First-principles data

Bi4Si3O12 in I-43d / HSE06, corrected for spin-orbit coupling / calculated VBM–CBM gap 4.81 eV; vs measured: optical gap 4.35 eV (single crystal, transmission cut-off wavelength)
Pb3Bi(PO4)3 in Cc, structure relaxed at the r²SCAN level / evGW0 / calculated VBM–CBM gap 6.27 eV
rock-salt EuTe / r2SCANh / calculated VBM–CBM gap 1.00 eV; vs measured: optical gap 2.06 eV (1.7 K, 4f-5d edge, optical spectroscopy)
rhombohedral TiF3 in R-3c / HSEsol / calculated VBM–CBM gap 2.23 eV
Rb2AgVS4 in Fddd / DFT (r2SCAN) / calculated VBM–CBM gap 1.57 eV
fluorite-type HgF2 / RPBE / calculated VBM–CBM gap 1.02 eV
hexagonal perovskite Ba5Nb4O15 / rev-vdW-DF2 / calculated VBM–CBM gap 2.74 eV; vs measured: band gap 3.85 eV (layered perovskite)
KGaSnSe4 in I222 / RPBE / calculated VBM–CBM gap 1.93 eV; vs measured: KGaSnSe4 (γ, cubic, Pa-3): band gap 2.1 eV
HgCl2 in Pnma, structure from r2SCAN with the rVV10 vdW correction / PBE0 (remark: it relaxed far from the starting structure) / calculated VBM–CBM gap 4.86 eV; vs measured: band gap 4.4 eV
Cs2AgVS4 in Fddd, structure from r2SCAN with the rVV10 vdW correction / DD-RSH-CAM with spin-orbit coupling / calculated VBM–CBM gap 3.52 eV
monazite-type EuPO4 / revPBE / calculated VBM–CBM gap 0.00 eV
defect chalcopyrite CdGa2S4 in I-4, structure relaxed at the r²SCAN level / G0W0 from r2SCAN / calculated VBM–CBM gap 3.74 eV; vs measured: band gap 3.44 eV (defect chalcopyrite, 298 K)